Simulation summary

[HSEsol] In₂Au₂Sb in P3m1, No. 156, pressure: 3 GPa: theoretical band gap = 0.00 eV
[r²SCAN] PbZn₂As₃ in Cm, No. 8: formation energy = -0.10 eV/atom
[r²SCAN] Sn₃NiEu in I4mm, No. 107 (remark: doubtful: it includes the strain energy of another functional's geometry): formation energy = -0.46 eV/atom
[r²SCAN] TeSe₂ in P4₁2₁2, No. 92: volume = 31.8 Å³/atom
[r2SCAN+rVV10] Zn₂Pd₃NiCa₄ in C2, No. 5: density of states within about 0.2 eV of the Fermi level = 0.412 states/eV per atom
[r2SCAN+D3(BJ)] O1-NiO2 in P-3m1: mean electron effective mass = 0.84 m_e
[HSE06] MnCdO₃ in I4/mcm, No. 140 (remark: not the ground state): theoretical band gap = 0.74 eV
[PBEsol+SOC] Fe3Ge in Fm-3m, spins ferromagnetic: density of states within about 0.2 eV of the Fermi level = 0.768 states/eV per atom, largest spin moment on one atom = 2.532 μB, largest orbital moment on one atom, in size = 0.048 μB; vs experiment: Fe3Ge (Pm-3m): ordered moment = 2.2 μB (for Fe, by magnetisation measurements)
[N12] GaFeMnW in P-42m, No. 111: volume = 12.3 Å³/atom
[HSE06] Sn₂Ti₅HfO in Cm, No. 8: density of states within about 0.2 eV of the Fermi level = 0.562 states/eV per atom
[MACE-MPA-0 (machine-learned potential)] MnCrVGe in F-43m, No. 216: formation energy = -0.19 eV/atom
[r2SCAN+SOC] Ti₂Nb₃Ta₂ in R-3m, No. 166, fixed Ta₂W₃Ti₂ cell: density of states within about 0.2 eV of the Fermi level = 1.527 states/eV per atom
[HSE06+D3] Sb₂AsS₂ in C2/m, No. 12: volume = 24.1 Å³/atom; vs experiment: volume = 24.04 Å³/atom (diffraction)
[GGA-PBEsol] CaGe₂S₃ in I4/mmm, No. 139 (remark: without LO-TO splitting): highest zone-center phonon frequency = 294 cm-1
[r²SCAN] Ti₄B₂SnPb in P2/m, No. 10: density of states within about 0.2 eV of the Fermi level = 0.340 states/eV per atom
[GGA-PBEsol] Fe₂VCSn in P4/mmm, No. 123 (remark: not the ground state): formation energy = -0.13 eV/atom